DFT results

crystal  space group  system  method  remark  result  expt.
orthorhombic InGaAs2  C222  -  DSH  -  calculated largest eigenvalue gap in the neighborhood of the Fermi level 0.929 eV; calculated HOMO-LUMO gap 0.929 eV  Ga0.5In0.5As (alloy, F-43m): band gap = 0.75 eV
orthorhombic RbNa2AuO2  Pnnm  -  HSE06 hybrid DFT  -  calculated minimum vertical band gap 3.482 eV  -
Sc2Rh6B  Fm-3m  neutral B vacancy, 36-atom cell, from the pure elements  SCAN+rVV10  doubtful: it includes the strain energy of another functional's geometry  energy of formation 2.61 eV  -
monoclinic TlAu3O6  C2/m  point defect Pb_Au (site 2 of 2), 1 out of 9  r2SCAN+rVV10  -  substitution energy E_sub -1.02 eV  -
Ca2YCu4Ge4  C2/m  Hf substituting for Ca, 1 in 6  SOGGA11  doubtful: it includes the strain energy of another functional's geometry  substitution energy E_sub -0.23 eV  -
tetragonal Ba6CaMg  I4/mmm  -  DFT (PBEsol)  -  cell parameter a 6.350 Å; cell parameter along the c axis 20.22 Å; ρ 3.618 g/cm^3; average nearest-neighbour interatomic distance 3.938 Å; smallest interatomic separation 3.823 Å  -
orthorhombic BaCaCdAs2(100) surface  Cmc21  film 6.6 angstroms in thickness  HSE06 hybrid DFT  -  calculated bandgap 0.97 eV  -
beta-Ta2N  -  -  r2SCAN+rVV10  -  near-Fermi-level density of states (DOS, window half-width ≈ 0.4 eV) 0.352 states/eV per atom  -
rhombohedral HgZn2S3(11-20) surface  R3m  film 3.9 angstroms in thickness  r2SCAN meta-GGA  -  E_vac − E_VBM 6.24 eV  -
CoPtSe4  -  point defect Al_Co in a sheet, 1 out of 6  r2SCAN meta-GGA  -  vacuum work function 5.86 eV  -
tetragonal Sc2HfIn  P4/mmm  point defect Zr_Sc, 1 out of 16  DFT (PBEsol)  -  substitution energy E_sub 0.22 eV  -
Pb  I41/amd  -  MGGAC  -  near-Fermi-level density of states (DOS, window half-width ≈ 0.4 eV) 0.561 states/eV per atom  -
Sr2SnO4  P42/ncm  Re substituting for Sn, 1 in 4  r2SCAN+D3(BJ)  -  calculated largest eigenvalue gap in the neighborhood of the Fermi level 1.734 eV; calculated HOMO-LUMO gap 1.359 eV  undoped Sr2SnO4 (Cmce): optical gap = 4.6 eV (roughly, at an unstated temperature, by optical absorption)
monoclinic CaScCuSe3(001) surface  P21/m  film 16.9 angstroms in thickness  HSE06 hybrid DFT  -  calculated minimum vertical band gap 1.353 eV  -
MoTe2  P63mc  sheet, 2 layers  r2SCAN meta-GGA  -  CBM depth below vacuum 3.91 eV  MoTe2 (P63/mmc): electron affinity = 4.14 eV (film, 5.6 nm, UPS valence edge combined with the Tauc gap)
tetragonal GeO2  -  point defect H_O, 1 out of 16  optB86b-vdW  doubtful: it includes the strain energy of another functional's geometry  substitution energy E_sub 4.85 eV  -